- Al$_{2}$CuIr (space group P6$_{3}$mc): MACE-MPA-0 (machine-learned potential) formation enthalpy -0.55 eV atom⁻¹
- NiAs-type magnesium telluride, +3% (11$\bar{2}$0) biaxial strain, out-of-plane dimension fixed: AM05 lowest ω$_{opt}$(Γ) (< 0 if imaginary) 82.01 cm-1, average high-frequency dielectric constant 9.107, polarization-averaged long-wavelength refractive index 3.018
- Sn$_{5}$GeS$_{2}$Se$_{2}$Te$_{2}$ (space group Cm): PBEsol density 6.042 g/cm^3, mean NN distance 2.824 angstrom, lattice constant a 21.66 angstrom, cell parameter along the b axis 4.191 angstrom, unit cell dimension c 7.354 angstrom, ∠(a, c) of the conventional cell 109.7 degrees
- K3PS3 (space group R3m): evGW0@r²SCAN calculated energy gap 4.87 eV
- Rb2TeS2 (space group Cmc21), +3% biaxial strain in the (001) plane: r2SCAN static dielectric constant ε$_{0}$ 8.8
- TaHf$_{3}$O (space group Pm$\bar{3}$m), under uniaxial strain of +3% in the [110] direction: HISS+SOC density of states within about 0.2 eV of the Fermi energy 0.341 states/eV per atom, strain energy 13.28 meV per atom, uniaxial stress (+ tensile, − compressive) 7.657 GPa
- InZrSc$_{2}$ (space group P4/mmm), ε$_{biax}$ = -2% in the (001) plane: r²SCAN+D3(BJ)-ATM (remark: doubtful) strain energy 3.960 meV per atom
- ZnV (space group P2$_{1}$/m), cell parameters taken from VCu: LDA (remark: doubtful) average v$_{F}$ 2.772 10⁵ m/s
- SnInNi (space group Ima2): HSE06 calculated energy gap 0.00 eV
- ScLaAs (space group P4/nmm): LDA density of states within about 0.2 eV of the Fermi energy 1.263 states/eV per atom
- NbNiP$_{2}$ (space group P6$_{3}$/mmc): r2SCAN density of states within about 0.2 eV of the Fermi energy 0.394 states/eV per atom
- Ag$_{3}$Cu$_{3}$NbTa (space group P4mm): PET-OMAD-S (machine-learned potential) atomic volume 14.9 Å³ per atom
- dhcp gold, initially P63/mmc: r2SCAN phonon-limited basal-plane resistivity at 300 K 3.069 uOhm cm, phonon-limited electrical resistivity ρ$_{c}$ at 300 K 3.604 uOhm cm, e-ph coupling constant 0.231, electron mean free path λ (300 K) 27.44 nm; vs experimental value: Au (Fm-3m): resistivity 2.35 μΩ cm (bulk), electron–phonon coupling constant 0.13 (femtosecond pump-probe reflectivity); Au (fcc, Fm-3m): resistivity 2.3 μΩ cm (293 K)
- InNiBa (space group P6$_{3}$/mmc): LDA density of states within about 0.2 eV of the Fermi energy 0.862 states/eV per atom
- Mg$_{2}$SrSi$_{2}$O$_{7}$ (space group Imm2): MACE-MPA-0 (machine-learned potential) atomic volume 11.3 Å³ per atom
- SiSn (space group Fmmm), ε$_{biax}$ = +1.6% in the (010) plane: PBEsol atomic volume 28.6 Å³ per atom
- SrCaSi (space group P42/mmc): PBEsol stiffness matrix element C44 12.78 GPa, Poisson's ratio ν$_{H}$ in the Hill approximation 0.267, v$_{L}$ (polycrystal) 4.758 km/s, polycrystalline shear wave velocity 2.683 km/s, θ$_{D}$^el 277.3 K
- BiY$_{2}$O$_{2}$ (space group I4/mmm), ε$_{biax}$ = -2.4% in the (100) plane: r2SCAN atomic volume 19.7 Å³ per atom
- SnInCu$_{2}$Pd$_{2}$ (space group I4mm), ε$_{biax}$ = +1.6% in the (110) plane: r2SCAN lowest ω$_{opt}$(Γ) (< 0 if imaginary) 67.17 cm-1
- Ni$_{2}$LaMgP$_{2}$ (space group P$\bar{3}$m1): SevenNet-l3i5 (machine-learned potential) formation enthalpy -0.91 eV atom⁻¹
- Ta$_{2}$CaSrBa$_{2}$O$_{9}$ (space group P$\bar{3}$m1): HSE06 (remark: doubtful: it includes the strain energy of another functional's geometry) ΔE$_{mix}$ vs. P$\bar{3}$m1 Ba$_{3}$CaTa$_{2}$O$_{9}$ and P$\bar{3}$m1 Sr$_{3}$CaTa$_{2}$O$_{9}$ -4.543 meV per atom
- AlYLaIn (space group F$\bar{4}$3m): PBEsol bulk modulus B$_{0}$ 60 GPa
- MgZrRu4 (space group F-43m), +2% biaxial strain in the (001) plane: PBEsol density of states within about 0.2 eV of the Fermi energy 1.128 states/eV per atom, strain energy 5.646 meV per atom, direction-averaged in-plane stress σ$_{ip}$ (positive for tension) 2.991 GPa
- NiK$_{2}$F$_{2}$Br$_{2}$ (space group C2/m): HISS net magnetization 0.29 Bohr magnetons per atom
- Ga$_{2}$AlCuLa (space group Fmm2): PBEsol density of states within about 0.4 eV of the Fermi energy 0.326 states/eV per atom, Γ-point frequency of the computational cell's topmost phonon branch 325.0 cm-1, ΔE$_{mix}$ vs. I4mm LaCuGa$_{3}$ and I4mm LaCuAl$_{3}$ 23.35 meV per atom
- Zn$_{4}$SSe$_{2}$Te (space group I$\bar{4}$2m), under uniaxial strain of -3% in the [001] direction: PBEsol calculated energy gap 1.24 eV
- PbCa$_{3}$Se$_{4}$ (space group Pmmm): r²SCANh atomic volume 27.1 Å³ per atom
- ZrZn$_{2}$O$_{4}$ (space group Pbam): r2SCAN lowest ω$_{opt}$(Γ) (< 0 if imaginary) 58.89 cm-1, direction-averaged lattice contribution to the thermal conductivity at 300 K 8.754 W m⁻¹ K⁻¹, orientation-averaged phonon thermal conductivity at 300 K for isotopically pure material 8.904 W m⁻¹ K⁻¹
- BiCsN (space group C2/m), ε$_{biax}$ = -1% in the (010) plane: r2SCAN density of states within about 0.2 eV of the Fermi energy 0.532 states/eV per atom, strain energy 0.395 meV per atom, direction-averaged in-plane stress σ$_{ip}$ (positive for tension) -0.189 GPa
- NiCuTe (space group F-43m), at 5 GPa: SevenNet-l3i5 (machine-learned potential) atomic volume 16.1 Å³ per atom
- A15 Ta3Au (space group Pm-3n), +1% biaxial strain in the (001) plane: PBEsol atomic volume 17.6 Å³ per atom; vs experimental value: unstrained Ta3Au (Pm-3n): volume 17.78 Å³/atom (diffraction)
- ZnMgSe$_{2}$ (space group R3m), at 1.5 gigapascals: LDA calculated lowest direct band-gap energy E$_{dir}$ 1.523 eV